Computed values

Nb-Ru-Al compound NbRu2Al [No. 123] / PBEsol / average DOS within approximately ±0.2 eV of the Fermi level 0.298 states/eV per atom / average electron speed at the Fermi level 4.621 10⁵ m/s / G_VRH 115.9 GPa / Hill-averaged Young's modulus 299.3 GPa / elastic tensor component C11 385.6 GPa / elastic tensor component C12 162.6 GPa
Nb-Mo compound NbMo3 [No. 123] / WC / average DOS within approximately ±0.2 eV of the Fermi level 0.518 states/eV per atom / average electron speed at the Fermi level 7.183 10⁵ m/s
Ta-W-Mo compound TaWMo2 [No. 225] / PBEsol / average DOS within approximately ±0.2 eV of the Fermi level 0.456 states/eV per atom / average electron speed at the Fermi level 7.389 10⁵ m/s / G_VRH 124.0 GPa / Hill-averaged Young's modulus 323.6 GPa / elastic tensor component C11 486.0 GPa / elastic tensor component C12 170.5 GPa
AlB2-type TaB2, -2% (11-20) biaxial strain / PBEsol / average DOS within approximately ±0.2 eV of the Fermi level 0.305 states/eV per atom / average electron speed at the Fermi level 9.148 10⁵ m/s / directionally averaged bare plasma frequency 9.255 eV / bulk resistivity × MFP, directional mean 5.789 10⁻¹⁶ Ω m² / E_strained − E_unstrained 15.74 meV/atom / mean in-plane stress (negative in compression) -14.46 GPa
Heusler TiFe2Sn [Fm-3m] / PBEsol / average DOS within approximately ±0.2 eV of the Fermi level 0.262 states/eV per atom / average electron speed at the Fermi level 1.571 10⁵ m/s / G_VRH 116.9 GPa / Hill-averaged Young's modulus 295.1 GPa / elastic tensor component C11 361.5 GPa / elastic tensor component C12 129.8 GPa
LaNi2P2 [I4/mmm] / PBEsol / average DOS within approximately ±0.2 eV of the Fermi level 0.363 states/eV per atom / G_VRH 85.52 GPa / Hill-averaged Young's modulus 212.9 GPa / elastic tensor component C11 268.1 GPa / elastic tensor component C12 79.14 GPa / elastic tensor component C13 96.68 GPa
Ni3S2 [R32] / PBEsol / average DOS within approximately ±0.2 eV of the Fermi level 0.385 states/eV per atom / G_VRH 62.04 GPa / Hill-averaged Young's modulus 163.3 GPa / elastic tensor component C11 244.2 GPa / elastic tensor component C12 135.4 GPa / elastic tensor component C13 84.25 GPa
tantalum silicide (Ta2Si) [No. 140] / PBE / average DOS within approximately ±0.2 eV of the Fermi level 0.545 states/eV per atom
HfTiCN [P3m1], on the lattice of HfMoCN / PBE / average DOS within approximately ±0.2 eV of the Fermi level 0.647 states/eV per atom / average electron speed at the Fermi level 2.997 10⁵ m/s
Li-Au-Ga compound Li2AuGa [No. 216] / LDA / average DOS within approximately ±0.2 eV of the Fermi level 0.288 states/eV per atom / average electron speed at the Fermi level 10.62 10⁵ m/s / G_VRH 33.66 GPa / Hill-averaged Young's modulus 88.41 GPa / elastic tensor component C11 95.81 GPa / elastic tensor component C12 70.34 GPa
Ti4Al2CN [No. 164] / PBE / average DOS within approximately ±0.2 eV of the Fermi level 0.453 states/eV per atom
tin silicide (SnSi3) [No. 160], constrained to the GeSi3 lattice / PBEsol / average DOS within approximately ±0.2 eV of the Fermi level 0.094 states/eV per atom
hcp Ag, initially HCP / SCC-DFTB (tight binding) / average DOS within approximately ±0.2 eV of the Fermi level 0.354 states/eV per atom / average electron speed at the Fermi level 11.10 10⁵ m/s / E − E_fcc -1.01 meV/atom
strontium copper silicide (SrCu2Si2) [No. 139] / r2SCAN / average DOS within approximately ±0.2 eV of the Fermi level 0.303 states/eV per atom
Al-Cu compound Al2Cu [No. 71] / rSCAN / average DOS within approximately ±0.2 eV of the Fermi level 0.321 states/eV per atom / average electron speed at the Fermi level 11.38 10⁵ m/s
tungsten platinum germanide (WPtGe2) [No. 225] / PBE / average DOS within approximately ±0.2 eV of the Fermi level 0.260 states/eV per atom / average electron speed at the Fermi level 6.665 10⁵ m/s / directionally averaged bare plasma frequency 5.041 eV / bulk resistivity × MFP, directional mean 15.32 10⁻¹⁶ Ω m²
scandium gold germanide (ScAuGe) [No. 186], -1.5% (0001) biaxial strain / r2SCAN (remark: doubtful) / average DOS within approximately ±0.2 eV of the Fermi level 0.135 states/eV per atom
tantalum niobium nitride (TaNb2N3) [No. 189], constrained to the TaW2N3 lattice / r2SCAN / average DOS within approximately ±0.2 eV of the Fermi level 0.051 states/eV per atom
delta-WN [P-6m2] / r2SCAN / average DOS within approximately ±0.2 eV of the Fermi level 0.499 states/eV per atom / average electron speed at the Fermi level 7.250 10⁵ m/s / directionally averaged bare plasma frequency 8.515 eV / free-carrier plasma energy in the ab plane 8.376 eV / c-axis unscreened plasma energy 8.788 eV / bulk resistivity × MFP, directional mean 5.243 10⁻¹⁶ Ω m²
fcc Ti, -0.8% (111) biaxial strain / LDA / average DOS within approximately ±0.2 eV of the Fermi level 1.651 states/eV per atom / average electron speed at the Fermi level 3.624 10⁵ m/s / directionally averaged bare plasma frequency 6.176 eV / free-carrier plasma energy in the ab plane 6.160 eV / c-axis unscreened plasma energy 6.207 eV / bulk resistivity × MFP, directional mean 5.106 10⁻¹⁶ Ω m²; vs experiment: unstrained Ti (P63/mmc): plasma energy = 2.52 eV (Drude fit by eye to infrared optical constants)
Ta2CuAl [P4/mmm] / r2SCAN / average DOS within approximately ±0.2 eV of the Fermi level 0.693 states/eV per atom / average electron speed at the Fermi level 3.760 10⁵ m/s / G_VRH 74.12 GPa / Hill-averaged Young's modulus 195.3 GPa / elastic tensor component C11 335.2 GPa / elastic tensor component C12 88.60 GPa
Ru-Mo compound RuMo [No. 166], constrained to the RuNi lattice / r2SCAN / average DOS within approximately ±0.2 eV of the Fermi level 0.817 states/eV per atom / average electron speed at the Fermi level 7.150 10⁵ m/s / directionally averaged bare plasma frequency 10.76 eV / free-carrier plasma energy in the ab plane 11.42 eV / c-axis unscreened plasma energy 9.294 eV / bulk resistivity × MFP, directional mean 3.815 10⁻¹⁶ Ω m²
Mg-Cd compound Mg2Cd [No. 225], constrained to the Mg2Sn lattice / LDA / average DOS within approximately ±0.2 eV of the Fermi level 0.495 states/eV per atom / average electron speed at the Fermi level 9.296 10⁵ m/s / directionally averaged bare plasma frequency 7.084 eV / bulk resistivity × MFP, directional mean 10.13 10⁻¹⁶ Ω m²
tantalum vanadium nitride (TaVN2) [No. 187] / PBEsol / average DOS within approximately ±0.2 eV of the Fermi level 0.091 states/eV per atom / G_VRH 255.6 GPa / Hill-averaged Young's modulus 617.0 GPa / elastic tensor component C11 647.9 GPa / elastic tensor component C12 199.1 GPa / elastic tensor component C13 148.6 GPa